Crystal	Space group	System	Functional	Remark	Result	experiment
IrMnSi	Pnma	(102)-oriented surface	r2SCAN	-	surface energy 2.1 J/m²	-
Heusler Co2FeGe	Fm-3m	-	r2SCAN+rVV10	-	bulk modulus 218 GPa	-
SrC2O2N2	R3c	-	r2SCAN	-	elongation of the equilibrium shape 1	-
NiCo14	P4_2/mnm	(001)-oriented surface	r2SCAN	-	surface energy 2.3 J/m²	-
chalcopyrite ZnSiP2	I-42d	-	HSE06	-	calculated band gap 2.0 eV	band gap 2.1 eV (chalcopyrite)
WZr7Sr8O24	P-1	-	r2SCAN0	-	calculated band gap 2.6 eV	-
Mg2SeS	R3m	-	HSE06	-	calculated band gap 3.8 eV	-
Ru7W	P-6m2	-	r2SCAN	-	magnetic moment 0.0 μB per atom	-
CuNiSc	Imma	(110)-oriented surface, spin-restricted	r2SCAN	-	surface energy 1.8 J/m²	-
V2Nb	Fd-3m	(210)-oriented surface	r2SCAN	-	work function 3.8 eV	-
V16MnNi4Cu3O48	C2	-	HSE06	-	volume 13 Å³ per atom	-
ErMnNi4	F-43m	-	r2SCAN	-	density 9.48 g/cm³; energy above competing phases 8 meV/atom; states at Fermi level 0.82 per eV per atom	-
Tl8Ba	I4/mmm	(101)-oriented surface	r2SCAN+rVV10	-	surface energy 0.6 J/m²	-
Be2AsN3	Cmc2_1	-	r2SCAN	-	electronic permittivity behind the polarons 4.90; static permittivity behind the polarons 9.1; mean energy of the longitudinal polar phonons 112 meV	-
Ba24Te15SeO72	P3m1	-	r2SCAN	-	density 6.26 g/cm³; energy above competing phases 12 meV/atom; cohesive energy 4.73 eV/atom	-
Hf6CN2	P-31m	(2-1-12) surface	r2SCAN	-	work function 3.2 eV	-
NaErTi2O6	Pmn21	-	r2SCAN	4f moments left out	magnetic moment 0.0 μB per atom	-
Y6Al3O	Cmc21	-	r2SCAN	the magnetic order is undecided	magnetic moment 0.1 μB per atom	-
AuCu3-type YIn3	Pm-3m	-	r2SCAN+rVV10	-	volume 24 Å³ per atom	volume 24.33 Å³/atom (diffraction)
Tb5SiSe5	C2/m	(101)-oriented surface	r2SCAN+rVV10	-	surface energy 0.8 J/m²	-
FeBa16Ge15Si16	R3	-	r2SCAN	-	magnetic moment 0.0 μB per atom	-
ZnCo2Si	P4/mmm	-	PBEsol	-	calculated band gap 0.0 eV	-
CoGdSi	Pnma	-	r2SCAN	-	density 8.01 g/cm³; energy above competing phases 68 meV/atom; cohesive energy 5.08 eV/atom; states at Fermi level 0.50 per eV per atom	-
CoCu2Sr2O2S2	I4/mmm	-	r2SCAN+rVV10	or more	hole mass in the heaviest direction 50 mₑ	-